First-principles data

- MgO [F-43m]: PBEsol+U Poisson's ratio (Voigt–Reuss–Hill average) 0.331, aggregate compressional wave velocity V<sub>P</sub> 8.032 km/s, polycrystalline transverse sound velocity 4.038 km/s, Debye temperature derived from elastic moduli 589.5 K; vs lab value: MgO (Fm-3m): Poisson's ratio 0.18 (298 K), longitudinal speed of sound 9.71 km/s (Voigt-Reuss-Hill average of measured elastic constants), Debye temperature 950 K (from elastic constants, approximate value); MgO (rock salt, Fm-3m): transverse speed of sound 6.051 km/s (298 K, Hill average from single-crystal constants, ultrasonic pulse)
- α-CsPbI3 [Pm-3m]: vdW-DF2 Poisson's ratio (Voigt–Reuss–Hill average) 0.318, aggregate compressional wave velocity V<sub>P</sub> 2.433 km/s, polycrystalline transverse sound velocity 1.257 km/s, Debye temperature derived from elastic moduli 110.4 K
- Ca4Te3Se [Pm-3m]: PBEsol Poisson's ratio (Voigt–Reuss–Hill average) 0.239, aggregate compressional wave velocity V<sub>P</sub> 4.264 km/s, polycrystalline transverse sound velocity 2.498 km/s, Debye temperature derived from elastic moduli 265.8 K
- CsCl-type RuSi [Pm-3m, no. 221]: RPBE Poisson's ratio (Voigt–Reuss–Hill average) 0.317, aggregate compressional wave velocity V<sub>P</sub> 6.801 km/s, polycrystalline transverse sound velocity 3.522 km/s, Debye temperature derived from elastic moduli 501.5 K
- half-Heusler VNiAs [F-43m, no. 216]: PBEsol (remark: doubtful) Poisson's ratio (Voigt–Reuss–Hill average) 0.378, aggregate compressional wave velocity V<sub>P</sub> 5.443 km/s
- MgCu2-type SrAl2 [Fd-3m]: r2SCAN Poisson's ratio (Voigt–Reuss–Hill average) 0.186, aggregate compressional wave velocity V<sub>P</sub> 5.648 km/s, polycrystalline transverse sound velocity 3.510 km/s, Debye temperature derived from elastic moduli 402.0 K
- diamond-cubic Ge: LDA Poisson's ratio (Voigt–Reuss–Hill average) 0.197, calculated Vickers hardness (empirical relation) 8.334 GPa, aggregate compressional wave velocity V<sub>P</sub> 5.150 km/s, polycrystalline transverse sound velocity 3.162 km/s, Debye temperature derived from elastic moduli 371.7 K; vs lab value: Poisson's ratio 0.278 (diamond cubic, 125 to 375 K), Vickers hardness 780 kgf/mm² (diamond), longitudinal speed of sound 5.41 km/s, transverse speed of sound 3.207 km/s (cubic, 0 K), Debye temperature 374 K
- Zr<sub>3</sub>N<sub>4</sub> [Fd-3m, no. 227]: PBE Poisson's ratio (Voigt–Reuss–Hill average) 0.317, aggregate compressional wave velocity V<sub>P</sub> 7.463 km/s, polycrystalline transverse sound velocity 3.861 km/s, Debye temperature derived from elastic moduli 537.4 K